Computed values

In experiments on NaN3 (hexagonal, R-3m), the density is 1.846 g/cm³ (293 K). r2SCAN gives alpha-NaN<sub>3</sub> a ρ of 1.93 g/cm³ and a cohesive energy per atom of 3.99 eV atom⁻¹. In the lab, LaB3O6 (C2/c) shows a volume of 10.60 Å³/atom (diffraction). r2SCAN predicts that α-LaB<sub>3</sub>O<sub>6</sub> has a V/N of 10.6 Å³/atom. r2SCAN predicts that KSb(BO<sub>3</sub>)<sub>2</sub> in R-3, rhombohedral (temperature: 300) has a relative weight of four-phonon processes in the scattering of heat-conducting phonons at room temperature (r2SCAN Boltzmann transport) of 9 % and a mean free path above which phonons carry half of the heat at room temperature (Boltzmann transport, r²SCAN) of 42.0 nm. HSE06 with spin-orbit coupling gives Tl<sub>2</sub>CdAs<sub>2</sub>Te<sub>5</sub> in R3m, rhombohedral a valley splitting energy at the top of the valence band with the HSE06 hybrid functional of 99 meV and a HSE06+SOC band gap indirectness (E<sub>dir</sub> − E<sub>g</sub>) of 0.15 eV. r2SCAN predicts that La2Lu3Pd2Ag2 in I4/mmm has an E<sub>compound</sub> − E<sub>competing</sub> phases of 26 meV per atom and a Fermi-level density of states of 0.78 per eV per atom. When TeO2 (P41212) is measured, the electronic permittivity is 5.38 (alpha, tetragonal paratellurite, single crystal, along c, 300 K, FT-IR reflectance). r2SCAN gives paratellurite (TeO<sub>2</sub>) an electronic contribution to the dielectric constant of 5.18. r2SCAN+rVV10 gives MnCl<sub>3</sub> in P3<sub>1</sub>, trigonal a V/N of 22.1 Å³/atom. r2SCAN predicts that alpha-NaVO<sub>3</sub> in C2/c, monoclinic has an ω<sub>max</sub>(Γ) without LO-TO splitting of 993 1/cm, a position of the strongest Raman peak between 700 and 1400 cm⁻¹ of 993 1/cm, a dS/dΩ of the strongest Raman line within 700–1400 cm⁻¹ of 238.5 10⁻⁹ per cm and steradian, a Raman efficiency summed over all non-longitudinal modes between 700 and 1400 cm⁻¹ of 298.8 10⁻⁹ per cm and steradian and an area of the dominant Raman band in the 700–1400 cm⁻¹ window normalised to the whole-spectrum area of 32 %. PBEsol, from the optical spectrum gives YPaIr<sub>2</sub>Ge<sub>4</sub> in Immm, orthorhombic (wavelength: 633, thickness: 10) an intraband plasma frequency of 2.23 eV. r2SCAN gives CsNb<sub>9</sub>Se<sub>18</sub> in P-3m1, trigonal (wavelength: 555, thickness: 200) a minimum plasma energy over polarizations of 0.12 eV, a ratio of the two largest principal plasma energies (smaller/larger) of 1, a reflectance R at λ = 555 nm of 30 %, a plasmonic FOM (−Re ε/Im ε) at 555 nm of 0.00, a L* colour parameter of 61 and an a* value of 2. r2SCAN gives LiCu<sub>2</sub>Sn in P6<sub>3</sub>/mmc, hexagonal a ρ of 7.00 g/cm³, an E<sub>compound</sub> − E<sub>competing</sub> phases of 15 meV per atom, a cohesive energy per atom of 3.34 eV atom⁻¹ and a Fermi-level density of states of 0.21 per eV per atom. r2SCAN+rVV10 predicts that Sr2GaNbO6 in R-3 has a magnetic moment of 0.00 Bohr magnetons per atom. r2SCAN gives AuCdSb in F-43m, cubic a magnetic moment of 0.00 Bohr magnetons per atom. r2SCAN+rVV10 gives 1T-ZrTe<sub>2</sub> a magnetic moment of 0.00 Bohr magnetons per atom. Experimentally, LuAlB4 (Cmmm) has a volume of 9.88 Å³/atom (298 K, diffraction). r2SCAN predicts that β-LuAlB<sub>4</sub> has a V/N of 9.8 Å³/atom. r2SCAN predicts that BaPaO3 in Pm-3m has a magnetic moment of 0.00 Bohr magnetons per atom. r2SCAN predicts that Ir2TaGa in I4/mmm has a ρ of 17.60 g/cm³, a cohesive energy per atom of 6.92 eV atom⁻¹ and a Fermi-level density of states of 0.152 per eV per atom. r2SCAN+D4 gives Ar<sub>2</sub>Hg in P-3m1, trigonal a smallest principal effective mass of holes of 0.46 m₀ and an energy separation between the highest and second-highest valence bands at the VBM k-point of 3.00 eV. a learned potential, which relaxed it where DFT didn't predicts that CsNi<sub>2</sub>MoTe<sub>3</sub> in P2<sub>1</sub>/m, monoclinic has an equilibrium volume predicted by a machine-learned interatomic potential of 26.27 Å³/atom, a MLIP formation energy of the MLIP-relaxed structure of -0.379 eV atom⁻¹ and a MLIP E<sub>hull</sub> (MLIP-relaxed structure) of 126 meV per atom. r2SCAN gives CsBaAu4 in P6/mmm a V/N of 30.9 Å³/atom. PBE predicts that AcMo<sub>2</sub>Tc<sub>2</sub>Ge<sub>2</sub> in Cmmm, orthorhombic has a V/N of 19.4 Å³/atom. r2SCAN+rVV10 predicts that beta-CsBiS2 in P21/c has a V/N of 33.3 Å³/atom. PBE gives NaLiYbIn<sub>4</sub> in P-6m2, hexagonal a ρ of 6.20 g/cm³, an E<sub>compound</sub> − E<sub>competing</sub> phases of 65 meV per atom, a cohesive energy per atom of 2.19 eV atom⁻¹ and a Fermi-level density of states of 0.24 per eV per atom. As measured, Cs2PtI6 (Fm-3m) has a band gap of 1.3 eV (powder, experimental gap). HSE06 with spin-orbit coupling predicts that Cs2PtI6 in I4mm has a calculated E<sub>g</sub> of 0.57 eV.